formula; symmetry; system; functional; remark; highest-frequency Γ mode without LO–TO splitting [cm⁻¹]; lab value
Ca4SnBi; P4mm; -; PET-MAD-S 1.6 (machine-learned potential); without LO-TO splitting; 210; -
AlCuRu; F-43m, cubic; -; PBEsol; without LO-TO splitting; 288; -
Ga2InSbN4; P-42m, tetragonal; -; LDA; without LO-TO splitting; 578; -
Au3Ag3Sb2; R3m, rhombohedral; -; PET-OMat-S (machine-learned potential); without LO-TO splitting; 118; -
Au5As; R32, rhombohedral; -; SevenNet-l3i5 (machine-learned potential); without LO-TO splitting; 104; -
CsCdI2Br; Pmmm; +2.4% uniaxial strain along [010], other dimensions held; PBEsol; without LO-TO splitting; 130; -
Al2GaAs3; I-4m2, tetragonal; -; PET-MAD-S 1.6 (machine-learned potential); without LO-TO splitting; 388; -
beta-ZnPd; P4/mmm, tetragonal; under uniaxial strain of +1% in the [100] direction; PW91; without LO-TO splitting; 178; -
SnGeSi2O8; Pm; -; SevenNet-0 (machine-learned potential); without LO-TO splitting; 861; -
VPb2AlO6; Amm2, orthorhombic; -; PET-MAD-S 1.6 (machine-learned potential); without LO-TO splitting; 783; -
inverse perovskite InSc3N; -; -4.5% biaxial strain in (001), no Poisson relaxation; PBE; without LO-TO splitting; 586; -
Cs2FI; R-3m; at 6 GPa; PBE; without LO-TO splitting; 188; -
WNi; P4/mmm, tetragonal; -; PET-OMat-S (machine-learned potential); without LO-TO splitting; 218; -
ordered RuGe0.25Si0.75; R3, rhombohedral; -; PET-OMat-S (machine-learned potential); without LO-TO splitting; 420; -
AuCu3-type lanthanum tristannide; -; under uniaxial strain of +2.25% in the [001] direction; LDA; without LO-TO splitting; 149; -
MnHgSeTe; P3m1, trigonal; -; MACE-MPA-0 (machine-learned potential); without LO-TO splitting; 168; -
AlGaInP3; P3m1, trigonal; -; PBE; without LO-TO splitting; 421; -
CrB-type nickel monoboride; -; under uniaxial strain of +1.5% in the [001] direction; PBEsol; without LO-TO splitting; 760; -
HgO; F-43m; -; PBE; without LO-TO splitting; 180; -
VTaN2; P-6m2, hexagonal; (0001) plane strained biaxially by +2%; PET-OMAD-S (machine-learned potential); without LO-TO splitting; 635; -
zincblende zinc sulfide; F-43m, cubic; (001) plane strained biaxially by +3%; PBE; without LO-TO splitting; 252; unstrained ZnS (F-43m): highest zone-centre phonon 277 cm⁻¹ (Raman scattering at room temperature)
MgAgAs-type PtTiGe; -; -; RPBE; without LO-TO splitting; 230; -
zincblende boron phosphide; -; under uniaxial strain of -1.5% in the [111] direction; PBEsol; without LO-TO splitting; 832; unstrained BP (zinc blende, F-43m): highest zone-centre phonon 794 cm⁻¹ (300 K, Raman scattering)
aluminum chloride; -; 2D sheet, +3% equibiaxial in-plane strain; PBE; without LO-TO splitting; 454; -
PbPTe3; P2_1/c, monoclinic; -; PET-OMat-S (machine-learned potential); without LO-TO splitting; 369; -
wurtzite InP; P63mc; -; BLYP+D3; without LO-TO splitting; 316; InP (zinc blende (B3), F-43m): highest zone-centre phonon 306.9 cm⁻¹ (confocal micro-Raman)
yttrium orthoaluminate; P3m1, trigonal; -; PBE+D3(BJ); without LO-TO splitting; 740; -
Al3AuLa; I4mm, tetragonal; at 1.5 GPa; PBEsol; without LO-TO splitting; 358; -
ZnPbSe2; -; 2D sheet; PET-OMat-S+D3(BJ) (machine-learned potential); without LO-TO splitting; 241; -
epsilon-dititanium nitride; -; -; MACE-MPA-0 (machine-learned potential); without LO-TO splitting; 565; -
InGaAsSb; Pmm2; -; SevenNet-0 (machine-learned potential); without LO-TO splitting; 197; -
B20 cobalt monosilicide; P2_13, cubic; under uniaxial strain of +2% in the [001] direction; MACE-MPA-0 (machine-learned potential); without LO-TO splitting; 412; unstrained CoSi (P213): highest zone-centre phonon 420 cm⁻¹ (single crystal, infrared reflectivity)